Computed values

crystal; space group; case; method; result; measured
SrTiZn6Ge3; P-6; -; GGA-PBE; mean density of states in a window of roughly ±0.4 eV centred on EF 0.353 states/eV per atom; -
BiGaSb2Te6; R3m; on the lattice of BiInSb2Te6; r2SCAN+rVV10; mean density of states in a window of roughly ±0.2 eV centred on EF 0.101 states/eV per atom; -
H3TeCCl3; P21/c; -2% uniaxial strain along [010]; HSE06@PBE; calculated VBM–CBM gap 4.03 eV; -
Fe2NiSi; F-43m; -; GGA-PBEsol; magnetic moment per atom 1.12 Bohr magnetons per atom; saturation moment per atom 1.025 μB (inverse Heusler, Hg2CuTi type, SQUID magnetometry)